Computed values

Experimentally, bulk In2O3 (cubic bixbyite, Ia-3) has a band gap of 2.7 eV (single crystal, photoemission). At the DFT-PBE level, the (010) face of In$_2$O$_3$ (Pbcn, no. 60) (8.4 Å film) shows a theoretical smallest valence-to-conduction band gap at the same k-point of 0.302 eV.
According to DFT-PBE, a (100) film of Pd2Ni3 (about 7 Å thick ({211} on the underlying cubic axes)) has an electronic density of states near the Fermi level (within about 0.2 eV) of 1.639 states/eV per atom, a spin polarization near the Fermi level of -81.34 % and a largest single-site spin moment (m$_{max}$) of 0.844 Bohr magnetons.
According to DFT-r2SCAN, a free-standing 2D crystal of ordered Zr$_{0.5}$Ti$_{0.5}$Te$_2$ (P2/m, no. 10) (1 layer) (remark: doubtful: the k-mesh, or the interpolation on it, may be too coarse) has an electronic density of states near the Fermi level (within about 0.2 eV) of 0.284 states/eV per atom.
According to DFT-PBEsol, the (001) face of rocksalt TiN (Fm$\bar{3}$m, no. 225) (10.6 Å film) has an electronic density of states near the Fermi level (within about 0.2 eV) of 0.437 states/eV per atom.
At the PET-OMat-S (machine-learned potential) level, PtNiAl2 (Pmn21) shows a volume of 14.0 Å³ per atom.
According to DFT-PBEsol, GaBP$_2$ (P$\bar{4}$m2, no. 115) (remark: doubtful: the cell and its end members may not have kept one structure) has a GaP–BP mixing energy (F$\bar{4}$3m endmembers as reference) of 217.9 meV atom⁻¹.
At the DFT-PBEsol level, a neutral missing phosphorus atom (V$_{\mathrm{P}}$) (site 3 of 6) in In$_3$GaAl$_2$P$_6$ (P3m1, no. 156) (36-atom cell) shows a mean outward displacement of first-shell atoms from the defect site of -0.321 angstrom and a greatest distance moved by any host atom of 0.348 angstrom.
At the DFT-PBE level, fluorine replacing oxygen (F$_{\mathrm{O}}$) (next to 1 Ga and 3 Sc) in ScInGa$_2$O$_6$ (P$\bar{3}$m1, no. 164) (1 in 18) shows a unit-cell parameter a of 3.359 angstrom, a unit cell dimension c of 12.17 angstrom, an average distance from the dopant site to its 4 nearest neighbors of 2.274 angstrom and a relative change in volume per atom of 2.072 %.
According to HSE06@PBE, a sheet of InBr has an IP of 5.41 eV.
At the DFT-PBEsol level, the (11$\bar{2}$0) face of MnZnSe$_2$ (P3m1, no. 156) (8.1 Å film) shows an average nearest-neighbour interatomic distance of 2.417 angstrom, a slab thickness between the outermost nuclei of 6.567 angstrom and a shortest interatomic contact of 2.364 angstrom.
According to PBE+D3, a free-standing 2D crystal of ordered InTe$_{0.5}$S$_{0.5}$ (remark: doubtful: it includes the strain energy of another functional's geometry) has an alloy formation energy referenced to the corresponding InS and InTe sheets of 4.168 meV atom⁻¹.
At the DFT-r2SCAN level, a neutral copper antisite on the aluminum site (Cu$_{\mathrm{Al}}$) in 2H Cu$_3$Al martensite (32-atom cell) shows a mean outward displacement of first-shell atoms from the defect site of -0.011 angstrom and a greatest distance moved by any host atom of 0.015 angstrom.
According to DFT (LDA), a sheet of MoOS (P4/nmm) (2 layers) has a work function Φ of 5.43 eV.
At the DFT-PBEsol level, tin replacing arsenic (Sn$_{\mathrm{As}}$) in AlBNAs (Cm, no. 8) (under -1.5% of biaxial strain in the (10-10) plane (on the ordered crystal's own axes), 11.1% Sn) shows a unit-cell parameter a of 5.705 angstrom, a cell parameter along the b axis of 3.200 angstrom, a unit cell dimension c of 5.686 angstrom, an average distance from the dopant site to its 3 nearest neighbors of 2.204 angstrom and a relative change in volume per atom of 0.752 %.
Experimentally, bulk Ca3Cu2O4Cl2 (I4/mmm) has a band gap of 1.4 eV (single crystal, 77 K, scanning tunnelling spectroscopy). According to DFT-PBEsol, the (101) face of Ca$_3$Cu$_2$O$_4$Cl$_2$ (I4/mmm, no. 139) (3.8 Å film) has a theoretical band gap of 0.00 eV.
At the HSE06@PBE level, a (001) thin film of SrTe (about 13 Å thick, with Ca for the outermost Sr) shows an E$_{vac}$ − E$_{CBM}$ of 2.63 eV.
At the DFT (LDA) level, TiCl$_4$ (C2/c, no. 15) (remark: doubtful) shows a hole conductivity effective mass (directional harmonic mean) of 1.087 m_0.
According to WC, the (100) surface of MnP (Pnma) (7.7 Å film) has an electronic density of states near the Fermi level (within about 0.2 eV) of 0.837 states/eV per atom, a spin polarization near the Fermi level of -8.91 % and a largest single-site spin moment (m$_{max}$) of 2.100 Bohr magnetons.
According to DFT-r2SCAN, the (001) face of NbGe$_2$ (I4/mmm, no. 139) (17.0 Å film) has a work function Φ of 4.22 eV.
According to DFT (LDA), the (100) face of MnSnGe (P4/nmm, no. 129) (10.8 Å film) (remark: not the ground state) has an electronic density of states near the Fermi level (within about 0.2 eV) of 0.991 states/eV per atom, a spin polarization near the Fermi level of -23.66 % and a largest single-site spin moment (m$_{max}$) of 2.586 Bohr magnetons.
At the DFT (LDA) level, the (100) surface of KGaF4 (I-4m2) (3.7 Å film) shows an IP of 8.15 eV.
At the DFT-PBEsol level, the (110) face of L10 NiCu (P4/mmm, no. 123) (8.7 Å film) (remark: doubtful) shows an electronic density of states near the Fermi level (within about 0.2 eV) of 1.464 states/eV per atom.
At the EAM (force field) level, CoAgAl (P3m1, no. 156) shows a volume of 14.9 Å³ per atom.
At the DFT-PBEsol level, ordered Ba$_4$Hf$_{0.5}$Zr$_{0.5}$O$_6$ (R$\bar{3}$, no. 148) shows a hole conductivity effective mass (directional harmonic mean) of 0.944 m_0 and a Ba$_4$HfO$_6$–Ba$_4$ZrO$_6$ mixing energy (R$\bar{3}$c endmembers as reference) of 0.007 meV atom⁻¹.
According to LDA (VWN), the (110) face of ordered Hf$_{0.5}$Zr$_{0.5}$N (P4/mmm, no. 123) (9.1 Å film) (remark: doubtful: it includes the strain energy of another functional's geometry) has a surface energy per unit area of 1.92 J/m2.
According to PBE+D3(BJ), neutral interstitial hydrogen (H$_{\mathrm{i}}$) in 3R-GaSe (28-atom cell) has a greatest distance moved by any host atom of 0.540 angstrom.
Experiment gives WS2 (R3m) an optical gap of 2.07 eV (3R). According to rev-vdW-DF2, 3R-WS2 (R3m) has a theoretical band gap of 1.00 eV.
According to PBE+D3(BJ), a free-standing 2D crystal of InSb$_3$SeTe$_5$ (Pm, no. 6) (1 layer) has a theoretical band gap of 0.28 eV.
At the DFT-PBE level, a (0001) thin film of Co (about 12 Å thick, with Cu for the outermost Co) shows a theoretical band gap of 0.00 eV.
According to DFT-PBEsol, silicon replacing aluminum (Si$_{\mathrm{Al}}$) (site 1 of 3) in ordered Ga$_{0.5}$Al$_{1.5}$O$_3$ (R3, no. 146) (1 in 12) has a ΔE$_{sub}$ of 4.14 eV.
According to DFT-r2SCAN, a neutral copper antisite on the germanium site (Cu$_{\mathrm{Ge}}$) in kesterite-type Cu$_2$ZnGeSe$_4$ (32-atom cell, from the pure elements) (remark: doubtful: it includes the strain energy of another functional's geometry) has a ΔE$_f$ of 0.59 eV.
According to r²SCAN+rVV10, a free-standing 2D crystal of MnP$_2$SnS$_6$ (C2, no. 5) (1 layer) has a theoretical band gap of 1.65 eV.